PBEsol predicts that SrLaAg₂Si₂ (P3̄m1, no. 164) (remark: without LO-TO splitting) has a highest optical phonon frequency at Γ of 277 cm-1.
r²SCAN predicts that Ti₂SiC (P4/mmm, no. 123) (-1% uniaxial strain along [100]) (remark: without LO-TO splitting) has a highest optical phonon frequency at Γ of 551 cm-1.
PET-MAD-S 1.6 (machine-learned potential) predicts that HfAgZn (P4/nmm) (remark: without LO-TO splitting) has a highest optical phonon frequency at Γ of 167 cm-1.
PET-MAD-S 1.6 (machine-learned potential) predicts that Tl₂CdSnTe₃Se (Cm, no. 8) (remark: without LO-TO splitting) has a highest optical phonon frequency at Γ of 141 cm-1.
HSE06 predicts that MnIrTe (F-43m) (remark: without LO-TO splitting) has a highest optical phonon frequency at Γ of 190 cm-1.
PET-OMat-S (machine-learned potential) gives HfIr₄Al₃ (P4/mmm, no. 123) (remark: without LO-TO splitting) a highest optical phonon frequency at Γ of 372 cm-1.
PET-MAD-S 1.6 (machine-learned potential) predicts that Cs₂AsF₅ (I4mm, no. 107) (remark: without LO-TO splitting) has a highest optical phonon frequency at Γ of 585 cm-1.
HSE06 predicts that Al₄Pb (I4/m, no. 87) (remark: without LO-TO splitting) has a highest optical phonon frequency at Γ of 262 cm-1.
HSE06 predicts that D022 TaNi₃ (+2.4% biaxial strain in the (100) plane, other dimensions held) (remark: without LO-TO splitting) has a highest optical phonon frequency at Γ of 241 cm-1.
r²SCAN predicts that silver monochloride (AgCl) (P6₃mc, no. 186) (remark: without LO-TO splitting) has a highest optical phonon frequency at Γ of 199 cm-1. In the lab, AgCl (Fm-3m) shows a highest zone-centre phonon of 105 cm⁻¹ (290 K, far-infrared reflection).
PBEsol gives ordered Zn₂Al₀.₅Ga₁.₅O₅ (Fmm2, no. 42) (remark: without LO-TO splitting) a highest optical phonon frequency at Γ of 763 cm-1.
SevenNet-l3i5 (machine-learned potential) gives RbCa₂BO₃Br₂ (R32, no. 155) (remark: without LO-TO splitting) a highest optical phonon frequency at Γ of 1173 cm-1.
PBEsol gives LaRhPt (Imma, no. 74) (remark: without LO-TO splitting) a highest optical phonon frequency at Γ of 235 cm-1.
PET-OMAD-S (machine-learned potential) predicts that ordered V₅In₀.₅Ga₀.₅ (C2/m, no. 12) (+1% biaxial strain in the (100) plane) (remark: without LO-TO splitting) has a highest optical phonon frequency at Γ of 322 cm-1.
r²SCAN predicts that ZnRuGa (Pmmm) (on the lattice of MgRuGa) (remark: without LO-TO splitting) has a highest optical phonon frequency at Γ of 293 cm-1.
PBEsol gives MgPb4Se5 (R3m) (remark: without LO-TO splitting) a highest optical phonon frequency at Γ of 284 cm-1.